Simulation summary

| Crystal | Space group | Case | experiment | Functional | Remark | Result |
|---|---|---|---|---|---|---|
| bcc Sn | - | - | Sn (I41/amd): volume = 27.06 Å³/atom (298 K, diffraction) | DFT-PBEsol | - | cell volume per atom 26.1 Å³ per atom |
| rhenium molybdenum oxide ReMoO6 | P21/m, No. 11 | - | - | DFT-r2SCAN | doubtful: it includes the strain energy of another functional's geometry | E_form -1.80 eV/atom |
| orthorhombic ZnSiN2 | Pna21, No. 33 | +1% (010) biaxial strain | - | DFT-PBE | without LO-TO splitting | highest optical phonon frequency at Γ 894 cm-1 |
| mercury lead tin sulfide Hg2PbSnS4 | Cmmm, No. 65 | - | - | DFT-r2SCAN | - | electronic density of states near the Fermi level (within about 0.2 eV) 0.230 states/eV per atom |
| Al2PAs | Pmn21, No. 31 | +0.8% (001) biaxial strain | - | DFT-HSE06 | - | calculated bandgap energy 2.35 eV |
| magnesium zinc lead antimonide MgZnPb2Sb4 | I-4, No. 82 | in the MgZnGe2Sb4 lattice | - | DFT-PBEsol | - | ⟨dNN⟩ 2.597 angstrom; mean distance between the lead site and the 4 closest atoms 2.792 angstrom |
| CuMnO2 | P-1 | on the lattice of NaMnO2 | - | DFT-PBEsol | doubtful: the cells may differ in a second way, such as a distortion that only some of them made, so their differences needn't come from the stated change | ⟨dNN⟩ 1.972 angstrom; mean distance between the copper site and the 6 closest atoms 2.361 angstrom |
| V2Ta2GeSi7 | Imm2, No. 44 | - | - | r2SCAN+rVV10 | doubtful: it includes the strain energy of another functional's geometry | E_form -0.32 eV/atom |